Computed values

At the a fit to the RPA's screening (on r2SCAN's bands) level, Tl2BaTe2 (space group No. 164) shows a range-separation parameter μ of 1.10 Å⁻¹. At the DD-r2SCANH with spin-orbit coupling level, LaSi3N5 (space group No. 19) shows an E_g^dir − E_g (DD-r2SCANH) of 0.07 eV. According to r2SCAN, HgIr2S4 (space group Fd-3m) has a mean atomic volume of 19.2 Å³ per atom. According to r2SCAN, WP (space group P-6m2) has a room-temperature resistivity of 10.3 uOhm cm. Experiment gives WP (orthorhombic MnP-type (B31), Pnma) a resistivity of 40 μΩ cm (single crystal, 295 K, four-probe resistivity). According to r2SCAN, SrAu2O2 (space group No. 141) has an E_form of -1.23 eV per atom. At the r2SCAN+rVV10 level, YAlTe (space group P4/nmm) shows an E_form of -0.86 eV per atom. According to r2SCAN, MgCd2As2 (space group No. 164) has a smallest principal value of the conduction-band effective mass tensor of 0.16 m0, an electron effective mass in the heaviest direction of 0.18 m0, a conduction-band density of states effective mass of 0.41 m0, a splitting between the lowest and next conduction bands at the conduction band minimum of 1.14 eV, a minimum interband spacing to the next-higher band over near-edge electron states of 1.06 eV and a hole effective mass in the lightest direction of 0.38 m0. According to r2SCAN, rhombohedral LaOF has a highest Γ-point phonon frequency without LO–TO splitting of 451 cm^-1, a position of the strongest Raman peak between 120 and 400 cm⁻¹ of 372 cm^-1, an absolute Raman efficiency of the dominant line in the 120–400 cm⁻¹ window of 216.6 10⁻⁹ per cm and steradian, a combined scattering efficiency of all Raman peaks from 120 to 400 cm⁻¹ (longitudinal optical phonons omitted) of 353.0 10⁻⁹ per cm and steradian and a fraction of the full spectrum's integrated Raman intensity due to the strongest line from 120 to 400 cm⁻¹ of 51 %.